Pd5Pt3Si4 in I-42m by TPSS => volume 15.4 Å³/atom
Y2S2Te in Immm by GGA-PBEsol => energy of formation -1.91 eV/atom
half-Heusler TiPtGe in F-43m by PBEsol+DMFT => largest lasting moment of a d shell in the paramagnet 0.018 μB, largest instantaneous moment of a d shell 1.573 μB
MgVGe (magnesium vanadium germanide) in P4/nmm, at p = 6 GPa by LDA => volume 15.1 Å³/atom
SnZnAu2S3Se in P1 by GGA-PBEsol (remark: doubtful) => mean electronic relative permittivity 10.93, long-wavelength refractive index (mean over directions) 3.306
Ni4In5Sn3 intermetallic in P-43m by LDA => shear modulus (Hill average) 44.26 GPa, Young's modulus (Hill average) 116.4 GPa, highest zone-centre vibration of the computed cell 210.3 cm⁻¹, Poisson's ratio (Hill average) 0.315, longitudinal speed of sound in a polycrystal 4.366 km/s, transverse speed of sound in a polycrystal 2.267 km/s
c-BN, shear strain of +1.5% between the [110] and [001] directions by CHGNet 0.3.0+D3(BJ) (machine-learned potential) => lowest optical phonon at the zone centre (negative if imaginary) 743.0 cm⁻¹
TaMo8 intermetallic in I4/mmm, shear strain of +0.75% between the [001] and [100] directions by GGA-PBEsol => density of states within about 0.2 eV of the Fermi level 0.519 states/eV per atom, energy relative to the unstrained cell 0.273 meV/atom, shear stress 0.769 GPa
RhCu2Al4 intermetallic in Cmmm by GGA-PBEsol => elastic Debye temperature 529.3 K
PbLi2GeSe2S2 in Fmm2 by GGA-PBEsol => energy of formation -0.78 eV/atom
ScCo2Sn intermetallic in Fm-3m, at p = 5 GPa by r²SCAN => density of states within about 0.2 eV of the Fermi level 0.369 states/eV per atom, mean Fermi velocity 4.652 10⁵ m/s, spin polarisation near the Fermi level 45.17 %, largest spin moment on one atom 0.841 μB; vs experiment: ScCo2Sn (Fm-3m) at ambient pressure: ordered moment 0.55 μB (for Co, magnetization at 5 K)
Ca2Ge4As3P in Pm by r2SCAN+rVV10 => bulk modulus 57 GPa
CdMg2TeSe2 in Cc by GGA-PBEsol (remark: doubtful) => hole mass (harmonic mean over directions) 0.379 m_e
In3CuSb2Te2 in P-4m2, uniaxial ε_[100] = -3%, ε⊥ = 0 by r²SCAN => energy relative to the unstrained cell 7.802 meV/atom, uniaxial stress, positive in tension -2.604 GPa
RbIn4I5 (rubidium indium iodide) in I4/m, +2.25% biaxial strain in (001), no Poisson relaxation by PBE0+SOC => calculated band gap 3.15 eV
ScAgSn intermetallic in Imm2, at the lattice parameters of ScAgGa by HSE => density of states within about 0.4 eV of the Fermi level 0.424 states/eV per atom, highest zone-centre vibration of the computed cell 267.5 cm⁻¹